Computed values

According to r2SCAN+rVV10, Cs2MgCdBr6 (Fm-3m) has an atomic volume of 31.8 Å³/atom. At the r2SCAN level, FeNiP (P-62m, #189) shows an atomic volume of 11.3 Å³/atom. According to PBE, BeBO2F (P21) has an atomic volume of 8.9 Å³/atom. At the r2SCAN level, ScMg4Au3 (Pbam, #55) shows an atomic volume of 18.9 Å³/atom. At the r2SCAN level, Zr2Tl (I4/mcm, #140) shows an atomic volume of 23.3 Å³/atom. At the r2SCAN+rVV10 level, CsCuCl2 (Pa-3, #205) shows an atomic volume of 36.5 Å³/atom. According to r2SCAN, CdSbS2Cl (Pnma, #62) has an atomic volume of 23.9 Å³/atom. Experimentally, CdSbS2Cl (Pnma) has a volume of 23.80 Å³/atom (293 K, diffraction). According to r2SCAN+U, LiMgCo2O4 (P2/m) has an atomic volume of 9.2 Å³/atom. At the r2SCAN level, Pd3Pb2S2 (I2_13, #199) shows an atomic volume of 21.1 Å³/atom. According to r2SCAN+U, RbNaMnI4 (I-4) has an atomic volume of 44.1 Å³/atom. According to r2SCAN+U, Cs3NiO2(O2)2 (C2, #5) has an atomic volume of 23.2 Å³/atom. At the PBE level, LiLaTe2 (Pnma, #62) shows an atomic volume of 34.9 Å³/atom.